Computed values

SrAu3Ge (strontium gold germanide) (space group P4/nmm, no. 129) | r2SCAN | volume: 22 Å³ per atom [expt.: volume 21.61 Å³/atom (173 K, diffraction)]